Calculations on Fe5Sn (space group P-3m1) with HSE06 yield a net magnetic moment μ of 2.3 μB/atom.
With PET-MAD-S 1.6 (machine-learned potential), we obtain for ordered FrBr0.2Cl0.2I0.6 (space group Cm) a bulk modulus of 9 GPa.
With AM05, we obtain for Co2GaSn3 (space group Fmm2) (remark: doubtful: it includes the strain energy of another functional's geometry) a heat of formation of -0.2 eV per atom.
Calculations on a neutral Sr antisite on the Ca site (next to 4 Au, 8 Ca and 1 Sr) in SrCa2Au (space group P4mm) (32-atom supercell) with r2SCAN yield a D(E) averaged from about 0.4 eV below to about 0.4 eV above EF of 0.819 states/eV per atom.
Calculations on Mo6Ag (space group Fmmm) with PBEsol yield a D(E) averaged from about 0.2 eV below to about 0.2 eV above EF of 0.614 states/eV per atom.
Calculations on a neutral N-site vacancy (site 3 of 3) in ordered Hf0.5Zr1.5N (space group Cmmm) (pure-element reservoirs, 24-atom supercell) with r2SCAN yield a formation energy of 4.3 eV.
Calculations on a Ru dopant on a Te site in paratellurite (tellurium(IV) oxide) (1 out of 8) with LDA (remark: doubtful) yield a computed largest energy gap near the Fermi level of 0.895 eV. As measured, TeO2 (P41212) has an optical gap of 3.69 eV (from a Tauc plot for an indirect gap, at room temperature, by diffuse reflectance, on a powder).
Calculations on a neutral Sb antisite on the In site (site 3 of 5) in ordered InP0.4Sb0.6 (space group Cm) (pure-element reservoirs, 40-atom supercell) with PBEsol yield a formation energy of 1.3 eV.
With PBEsol, we obtain for SrHOI (space group C2/m) a heat of formation of -2.0 eV per atom.
With sX-LDA, we obtain for AuCu3-type YTl3 a D(E) averaged from about 0.2 eV below to about 0.2 eV above EF of 0.419 states/eV per atom and an average Fermi velocity of 7.815 10⁵ m/s.
Calculations on the neutral O interstitial in BeLa3CrS7 (space group P6_3) (24-atom supercell) with HSE06 (remark: not the ground state) yield a largest displacement magnitude among host-lattice atoms of 0.935 Å.
Calculations on PtCo2RuAl4 (space group I4/mmm) with PET-OMat-S (machine-learned potential) yield a bulk modulus of 184 GPa.